PBEsol+SOC predicts that CaIr2O6 [P-31m] (remark: doubtful) has a net magnetic moment of 0.0 μB/atom.
r²SCAN gives kagome iron germanide (+3% biaxial strain in the (10-10) plane, other dimensions held) a net magnetic moment of 1.2 μB/atom. In experiments on unstrained FeGe (cubic B20, P213), the saturation moment per atom is 0.5 μB.